Calculated properties

Nb3Si5C8 (P3m1), N_C (site 4 of 8), 12.5% N doping by DFT-r2SCAN => lattice parameter along the a axis 3.152 Å, lattice parameter c 21.80 Å, mean dopant-site bond length (CN = 4) 1.949 Å, relative change in volume per atom -1.077 %
ZnCu2GeS2Te2 (C2), Se_S, 1 in every 8 substituted by DFT-r2SCAN => lattice parameter along the a axis 12.59 Å, unit cell dimension b 5.675 Å, lattice parameter c 5.667 Å, mean dopant-site bond length (CN = 4) 2.428 Å, relative change in volume per atom 1.028 %
HfMgAs2 (R3m) by DFT-r2SCAN => lattice parameter along the a axis 3.844 Å, lattice parameter c 19.58 Å, ρ 7.010 g/cm^3, mean nearest-neighbor separation 2.725 Å, closest atom–atom distance 2.708 Å
AlGa2P3 (Pm) by DFT-r2SCAN => lattice parameter along the a axis 6.689 Å, unit cell dimension b 3.862 Å, lattice parameter c 9.459 Å
CrW (P4/nmm) by DFT-r2SCAN => lattice parameter along the a axis 3.021 Å, lattice parameter c 6.033 Å, ρ 14.22 g/cm^3, mean nearest-neighbor separation 2.578 Å, closest atom–atom distance 2.563 Å
RbTe (Pbam) by DFT-PBEsol => lattice parameter along the a axis 5.724 Å, unit cell dimension b 10.91 Å, lattice parameter c 4.848 Å; vs lab value: a = 11.151, b = 5.854, c = 4.821 Å (Rietveld refinement of powder diffraction data, on the paper's own axes)
AgCo3 (P-6m2), Mg_Ag, 1 in every 9 substituted by DFT-r2SCAN => lattice parameter along the a axis 2.611 Å, lattice parameter c 8.486 Å, relative change in volume per atom -0.095 %
Zn4Pt2Sr (P42/mnm) by DFT-r2SCAN => lattice parameter along the a axis 7.721 Å, lattice parameter c 4.146 Å
TaAl (P63/mmc) by DFT-r2SCAN => lattice parameter along the a axis 2.923 Å, lattice parameter c 9.216 Å, ρ 10.13 g/cm^3, mean nearest-neighbor separation 2.856 Å, closest atom–atom distance 2.856 Å
TlGeI3 (Pnma) by DFT-r2SCAN => lattice parameter along the a axis 10.43 Å, unit cell dimension b 4.407 Å, lattice parameter c 16.34 Å; vs lab value: a = 10.066, b = 4.414, c = 16.359 Å (experimental cell quoted from ICSD 201144, on the paper's own axes)
CdRb2Ge (Cmcm), Bi_Ge, 1 in every 8 substituted by DFT-r2SCAN => lattice parameter along the a axis 11.07 Å, unit cell dimension b 8.545 Å, lattice parameter c 6.416 Å, mean dopant-site bond length (CN = 2) 2.880 Å, relative change in volume per atom 1.526 %
Bi3TeSe3 (P21/m), Mo_Bi (next to 4 Se and 2 Te), 1 in every 12 substituted by DFT-r2SCAN => lattice parameter along the a axis 9.195 Å, unit cell dimension b 4.124 Å, lattice parameter c 12.02 Å, mean dopant-site bond length (CN = 6) 2.771 Å, relative change in volume per atom -1.392 %
AlMn (P4/mmm), Ga_Al, 25% Ga doping by DFT-PBEsol => lattice parameter along the a axis 2.710 Å, lattice parameter c 3.470 Å, mean dopant-site bond length (CN = 12) 2.627 Å, relative change in volume per atom -0.060 %
TiSi2 (P3212), Mo_Si, 1 in every 18 substituted by DFT-r2SCAN => lattice parameter along the a axis 4.719 Å, lattice parameter c 6.598 Å, mean dopant-site bond length (CN = 10) 2.695 Å, relative change in volume per atom 1.069 %
In2Mg (C2/c), Li_Mg, 1 in every 8 substituted by DFT-PBEsol => lattice parameter along the a axis 6.434 Å, unit cell dimension b 6.428 Å, lattice parameter c 13.87 Å, mean dopant-site bond length (CN = 12) 3.177 Å, relative change in volume per atom -0.971 %
As2Se3 (C2/m), Cu_As (6-fold site), 1 in every 12 substituted by r2SCAN+rVV10 => lattice parameter along the a axis 13.51 Å, unit cell dimension b 3.711 Å, lattice parameter c 9.455 Å, mean dopant-site bond length (CN = 6) 2.581 Å, relative change in volume per atom -2.450 %
CdCu2SiS2Se2 (Fmm2), I_Se, 1 in every 8 substituted by DFT-r2SCAN => lattice parameter along the a axis 8.084 Å, unit cell dimension b 7.966 Å, lattice parameter c 10.54 Å, mean dopant-site bond length (CN = 4) 2.854 Å, relative change in volume per atom 2.563 %
NiNbTe5 (P21/m), Zn_Ni, 1 in every 4 substituted by r2SCAN+rVV10 => lattice parameter along the a axis 3.701 Å, unit cell dimension b 15.19 Å, lattice parameter c 7.000 Å, mean dopant-site bond length (CN = 6) 2.735 Å, relative change in volume per atom 1.946 %
Sn3Ge4S3Se4 (Cm) by DFT-PBEsol => lattice parameter along the a axis 7.021 Å, unit cell dimension b 3.969 Å, lattice parameter c 22.95 Å
Y4SeS3 (Cmmm) by DFT-r2SCAN => lattice parameter along the a axis 7.919 Å, unit cell dimension b 11.18 Å, lattice parameter c 3.948 Å, ρ 5.043 g/cm^3, mean nearest-neighbor separation 2.740 Å, mean bond length at the Se site for 6-fold coordination 2.908 Å
Zn3HgS4 (Pm) by DFT-r2SCAN => lattice parameter along the a axis 6.409 Å, unit cell dimension b 3.875 Å, lattice parameter c 6.777 Å
AgAuC4N4 (P2/c), Se_N (site 2 of 2), 1 in every 16 substituted by DFT-r2SCAN => lattice parameter along the a axis 6.379 Å, unit cell dimension b 4.948 Å, lattice parameter c 13.19 Å, mean shortest interatomic distance from the doping site 1.719 Å, relative change in volume per atom 1.489 %
Hf2MoO6 (P-1), Fe substituting for Mo, 1 in 4 by DFT-PBEsol => lattice parameter along the a axis 3.276 Å, unit cell dimension b 4.069 Å, lattice parameter c 7.824 Å, mean dopant-site bond length (CN = 6) 2.121 Å, relative change in volume per atom -0.243 %
VO2 (P-1) by DFT-r2SCAN => lattice parameter along the a axis 4.847 Å, unit cell dimension b 5.200 Å, lattice parameter c 5.889 Å, ρ 3.938 g/cm^3, mean nearest-neighbor separation 1.746 Å, closest atom–atom distance 1.665 Å; vs lab value: VO2 (P21/c): density = 4.65 g/cm³